[MACE-MPA-0 (machine-learned potential)] Mg2PdGa8 (P4/mmm), neutral Ga vacancy (site 3 of 3), 33-atom cell, from the pure elements: defect formation energy = 0.36 eV
[DFT (r2SCAN)] GeIn4Se8Sn (R3m), In_Se^× center (next to 1 Ge and 3 In), 28-atom cell: average outward breathing displacement of the defect's nearest neighbours = 0.069 angstrom, maximum atomic displacement in the host lattice = 0.985 angstrom
[DFT (r2SCAN)] Fe2Pd7 (Fmmm), H_i^× center, 27-atom cell: mean density of states in a window of roughly ±0.4 eV centred on EF = 0.615 states/eV per atom, degree of spin polarisation around EF = -52.89 %, total spin moment ms of the cell = 27.09 Bohr magnetons, maximum site-projected spin moment = 3.568 Bohr magnetons
[DFT (LDA)] (10-10) Cu2MgPd3 surface (P-3m1), 3.7 Å film (remark: doubtful: it includes the strain energy of another functional's geometry): E_surf = 2.25 J/m²
[r2SCAN+SOC] B2CY (Pbam): mean density of states in a window of roughly ±0.4 eV centred on EF = 0.193 states/eV per atom
[MS-PBEl] C15 TiCo2 (Fd-3m): mean density of states in a window of roughly ±0.4 eV centred on EF = 1.318 states/eV per atom
[DFT-PBEsol] As2Sr3 (P-3m1): formation enthalpy = -1.10 eV per atom; vs measured: As2Sr3 (phase not stated): formation enthalpy = -147.3 kcal/mol (298 K)
[DFT (r2SCAN)] CaCrLa2O6 (R-3), Cl_O center, 1 in 18: length of lattice vector a = 5.781 angstrom, lattice parameter c = 14.04 angstrom, average distance from the impurity site to its closest neighbour = 2.535 angstrom, relative change in mean atomic volume = 5.146 %
[MACE-MPA-0 (machine-learned potential)] H8NpY3 (Pm-3m) (remark: not the ground state): modulus of rigidity (Hill average) = 51.97 GPa, Young's modulus (Voigt–Reuss–Hill average) = 129.9 GPa, maximum phonon frequency at Γ (simulation cell) = 1108 cm-1, E_mix (ref. NpH2 and YH2, both Fm-3m) = 10.41 meV per atom, polycrystalline Poisson's ratio ν (Hill average) = 0.250, longitudinal acoustic velocity (polycrystalline average) = 5.138 km/s
[r2SCAN+rVV10] Mo3Se7TaTe (Cm), v_Mo^× center (next to 5 Se and 1 Te), 24-atom cell: average outward breathing displacement of the defect's nearest neighbours = 0.059 angstrom, maximum atomic displacement in the host lattice = 0.684 angstrom
[r2SCAN+SOC] A15 AuTa3, Na_Au center, 1 in 8: mean density of states in a window of roughly ±0.4 eV centred on EF = 0.998 states/eV per atom
[DFT (r2SCAN)] Ba6InMg2 (Fmmm), v_Ba^× center (next to 9 Ba, 1 In and 3 Mg), 27-atom cell: mean density of states in a window of roughly ±0.4 eV centred on EF = 1.042 states/eV per atom
[r2SCAN+SOC] As3GeInZn (Cm): mean density of states in a window of roughly ±0.4 eV centred on EF = 0.044 states/eV per atom
[DFT (LDA)] La2O3 (R-3c): cell volume per atom = 16.7 Å3/atom; vs measured: La2O3 (Ia-3): volume = 18.62 Å³/atom (diffraction)
[hybrid DFT (HSE06)] LaSc2Y2, (101)-oriented film, about 12 Å thick (on the ordered crystal's own axes), with Zr for the outermost Sc: vacuum work function = 2.98 eV
[HSEsol] Ge2PdRhSr (P4/nmm): mean density of states in a window of roughly ±0.4 eV centred on EF = 0.338 states/eV per atom